First-principles data

Li3N (P6/mmm), -1.5% biaxial strain in the (10-10) plane
functional: DFT-PBEsol
calculated direct band gap: 1.384 eV

Bi8Te9 (R-3m), +2.25% biaxial strain in the (0001) plane
functional: PBE+D3(BJ)
unit-cell edge length a: 4.511 Å
c lattice constant: 99.45 Å
crystal density: 8.017 g/cm3
average nearest-neighbor distance: 3.122 Å
minimum first-shell distance around Bi: 3.079 Å
longest center-to-vertex distance in the Bi coordination polyhedron: 3.270 Å
measured: unstrained Bi8Te9 (R-3m): a = 4.41, c = 103 Å (diffraction)

Al2S3 (dialuminum trisulfide) (Cc, No. 9), -4.5% biaxial strain parallel to (001), zero out-of-plane strain
functional: PBE0@PBE
calculated VBM–CBM gap: 4.39 eV
measured: unstrained Al2S3 (P61): band gap 4.1 eV

Sc2GaN3 (P-3m1), +1.2% biaxial strain in the (0001) plane
functional: DFT-r2SCAN
reciprocal of the direction-averaged inverse hole effective mass: 0.681 mₑ
strain energy: 4.927 meV atom⁻¹
average in-plane stress (tensile positive): 6.014 GPa